DFT results

formula	symmetry	case	method	theoretical E_g [eV]	experiment
ordered Ge0.75Si0.25O2	C2, #5	[100] axis strained uniaxially by +2%	HSE06@PBE	5.5	-
Mg3CdZn4O8	Pm	+2% uniaxial strain along [001]	DFT (PBEsol)	0.8	-
vacancy-ordered double perovskite Cs2SnCl6	Fm-3m	-	PBE0@PBE	4.7	optical gap 4.39 eV (powder, UV-vis absorption edge)
CrF12HfZr2	R-3m, #166	under biaxial strain of +2.4% in the (0001) plane	DFT (PBEsol)	0.0	-
LuO7ScSi2	C2, #5	C2 ordered phase, 100% dissimilar pairs	HSE06 hybrid DFT	6.7	-
Cu2KNbSe4	Ama2, #40	-	PBEsol0	3.0	-
AlSb	F-43m	+2% biaxial strain in the (001) plane	GW (G0W0@PBE)	1.4	unstrained AlSb (F-43m): band gap 1.6 eV (300 K)
silver orthothioarsenite	R3c, #161	-	HSE06@PBE	1.7	optical gap 2.01 eV (with the transitions taken as indirect, at an unstated temperature, from a Tauc plot)
Ge13Si	R3m, #160	under biaxial strain of +1.5% in the (10-10) plane	PBEsol0	1.1	-
orthorhombic MgSiN2	Pna21	-	PBE0@PBE	6.0	band gap 5.6 eV (wurtzite-type superstructure, orthorhombic, powder, X-ray absorption and emission spectroscopy)
ordered BaHf0.5Zr0.5O3	Fm-3m, #225	-	DFT (PBEsol)	3.3	-
ordered Cd0.5Hg0.5Te	P4/mmm, #123	-	TPSS	0.0	-
Ga4TeSe3	P3m1	-3% biaxial strain in the (0001) plane	GW (G0W0@PBE)	1.0	-
ordered Hf0.5Ti0.5VO4	P2, #3	-	DFT (PBE)	0.0	-
AsNbO4	Cmmm, #65	-	HSE06@PBE	1.3	-
SrCd2As2	P-3m1	-1.2% biaxial strain in the (0001) plane	revPBE	0.4	-